monoclinic Ga<sub>4</sub>VO<sub>8</sub> (C2/m)
functional: r2SCAN+rVV10
max. atomic spin moment m<sub>s</sub>: 0.864 μB

monoclinic CoRh<sub>2</sub>Pd<sub>12</sub> (C2/m)
functional: r²SCAN
max. atomic spin moment m<sub>s</sub>: 2.337 μB

CuGaBr4 (I-4), Te substituting for Br, 1 in 20
functional: r2SCAN+rVV10
remark: doubtful: the result may have an error that comes from the set-up or the analysis
max. atomic spin moment m<sub>s</sub>: 0.323 μB

orthorhombic gadolinium chromite (GdCrO<sub>3</sub>) (Pnma), (100)-oriented surface, 11.0-Å-thick slab
functional: r²SCAN
remark: not the ground state
max. atomic spin moment m<sub>s</sub>: 6.940 μB

rhombohedral CsCrTe<sub>2</sub> (R3m)
functional: r²SCAN
max. atomic spin moment m<sub>s</sub>: 3.411 μB

perovskite YRuO<sub>3</sub>, (001)-oriented surface, 7.7-Å-thick slab
functional: r²SCAN
remark: doubtful
max. atomic spin moment m<sub>s</sub>: 1.800 μB

monoclinic MgMnBi<sub>2</sub>S<sub>4</sub>Cl<sub>2</sub> (C2/m)
functional: r2SCAN+rVV10
remark: not the ground state
max. atomic spin moment m<sub>s</sub>: 4.471 μB

monoclinic MoPt<sub>4</sub>Ni<sub>3</sub> (C2/m), Cu<sub>Ni</sub> (next to 4 Mo and 8 Pt), substitution level 1/12
functional: HSE
max. atomic spin moment m<sub>s</sub>: 1.405 μB

GaAl2BAs4 (R3m), neutral Al vacancy (site 1 of 2), 32-atom cell
functional: LDA
max. atomic spin moment m<sub>s</sub>: 0.578 μB

trigonal Rb<sub>2</sub>LiTiCl<sub>6</sub> (P-3m1)
functional: PBEsol+SOC
max. atomic spin moment m<sub>s</sub>: 0.851 μB
maximum absolute m<sub>orb</sub> over all atomic sites: 0.068 μB

tetragonal Co<sub>2</sub>NiPd<sub>11</sub>Sb<sub>2</sub> (I4/mmm)
functional: r²SCAN
max. atomic spin moment m<sub>s</sub>: 2.351 μB

tetragonal platinum(II) sulfide, Ag<sub>Pt</sub>, substitution level 1/16
functional: ωB97X
max. atomic spin moment m<sub>s</sub>: 0.297 μB

cubic NiTl<sub>2</sub>OsO<sub>6</sub> (Fm-3m)
functional: GGA-PBEsol
remark: not the ground state
max. atomic spin moment m<sub>s</sub>: 1.619 μB

monoclinic Rb<sub>2</sub>FeI<sub>4</sub> (P2<sub>1</sub>)
functional: vdW-DF-cx
max. atomic spin moment m<sub>s</sub>: 3.459 μB

nickel trifluoride (NiF<sub>3</sub>), (11-20) slab, approximately 10 Å thick, with Cl on the outermost F sites
functional: r²SCAN
max. atomic spin moment m<sub>s</sub>: 1.687 μB

monoclinic CoAgCu (C2/m), (100)-oriented surface, 11.9-Å-thick slab
functional: HSE
remark: doubtful: the cells may be in different spin or electronic states, so their differences needn't come from the stated change
max. atomic spin moment m<sub>s</sub>: 2.042 μB

monoclinic CsMoO<sub>3</sub> (P2<sub>1</sub>/m)
functional: BLYP
max. atomic spin moment m<sub>s</sub>: 0.829 μB

orthorhombic sodium copper trifluoride (NaCuF<sub>3</sub>) (Pnma), (100)-oriented surface, 11.1-Å-thick slab
functional: LDA
max. atomic spin moment m<sub>s</sub>: 0.000 μB

tetragonal NpOSe (P4/nmm)
functional: SOGGA
max. atomic spin moment m<sub>s</sub>: 3.184 μB

monoclinic Sc<sub>2</sub>MnNiO<sub>6</sub> (P2<sub>1</sub>/c)
functional: r²SCAN
remark: not the ground state
max. atomic spin moment m<sub>s</sub>: 2.695 μB

trigonal lithium hexafluorohafnate (Li<sub>2</sub>HfF<sub>6</sub>) (P-31m), H<sub>i</sub> (q = 0), simulation box of 27 atoms
functional: r²SCAN
remark: doubtful: the cell's symmetry or starting geometry may have kept it from a lower structure
max. atomic spin moment m<sub>s</sub>: 0.122 μB

triclinic Cs<sub>4</sub>IrS<sub>2</sub>O<sub>2</sub> (P-1)
functional: HSE
max. atomic spin moment m<sub>s</sub>: 0.463 μB

orthorhombic potassium manganese fluoride (KMnF<sub>3</sub>) (Pnma)
functional: r²SCAN
remark: not the ground state
max. atomic spin moment m<sub>s</sub>: 4.428 μB
expt.: ordered moment = 4.8 μB (for Mn, give or take 0.2, at 10 K, by neutron diffraction, on a powder)

trigonal MnCr<sub>2</sub>O<sub>8</sub> (P-3)
functional: HSE
max. atomic spin moment m<sub>s</sub>: 2.666 μB